As measured, FeGe (P213) has a volume of 12.89 Å³/atom (diffraction). HSE predicts that iron germanide (Pm-3m) has an atomic volume of 11.4 Å³/atom.

r²SCAN predicts that InGa2AlSb4 (Amm2) (ε_biax = -2% in the (100) plane) has a softest optical mode frequency at q = 0 (negative if unstable) of 35.02 cm^-1.

r²SCAN gives ZrMo2O8 (Pmn21) (-0.8% biaxial strain in the (001) plane) a static dielectric constant ε0 of 11.8.

HSE predicts that Ca2GaSbO6 (C2/m) has an atomic volume of 11.5 Å³/atom.

PET-OMAD-S (machine-learned potential) predicts that CsKAg2Te2 (P-3m1) (remark: without LO-TO splitting) has an ω_max(Γ) of 141 cm^-1.

HSE predicts that Ba2AgO4 (I4/mmm) has a B0 of 99 GPa.

HSE predicts that TiCuAg (P63/mmc) has a density of states within about 0.4 eV of the Fermi energy of 0.602 states/eV per atom, a polycrystalline shear modulus in the Voigt-Reuss-Hill approximation of 44.87 GPa, a modulus of elasticity (Hill average) of 120.1 GPa, a frequency of the highest optical mode at Γ in the computed cell of 218.6 cm^-1, a mixing energy relative to TiCu2 and TiAg2 in the P6/mmm structure of 19.08 meV per atom and a ν (Hill average) of 0.339.

GGA-PBEsol gives MgGa2GeN4 (I-42m) an elastic stiffness c13 of 143.0 GPa, an elastic stiffness c33 of 229.1 GPa, an elastic stiffness c44 of 142.8 GPa, a ν (Hill average) of 0.271, a longitudinal acoustic velocity (polycrystalline average) of 7.542 km s⁻¹ and a transverse elastic wave velocity in the polycrystal of 4.224 km s⁻¹.

GGA-PBEsol predicts that CsRb3Tl2In2Te4 (Pm) (remark: without LO-TO splitting) has an ω_max(Γ) of 126 cm^-1.

LDA gives HfZr3Ta4N4 (I4mm) (remark: doubtful: it includes the strain energy of another functional's geometry) an E_f of -1.40 eV per atom.

HISS gives WTiSi3C5 (P3m1) (remark: doubtful: the cell's symmetry or starting geometry may have kept it from a lower structure; without LO-TO splitting) an ω_max(Γ) of 867 cm^-1.

r2SCANh predicts that CuAl3As2Te2 (P-4m2) (with the lattice vectors of CuGa3As2Te2) has a theoretical direct gap Eg,dir of 1.698 eV.